Computed values

With PET-OMAD-S (machine-learned potential), we obtain for InVO4 (I4_1/a) a volume of 10.9 Å³ per atom. Experimentally, InVO4 (Cmcm) has a volume of 13.53 Å³/atom (diffraction).

With MACE-MPA-0 (machine-learned potential), we obtain for Zr4Co7Ge6 (Im-3m) (+0.5% uniaxial deformation along [001]) a volume of 14.6 Å³ per atom.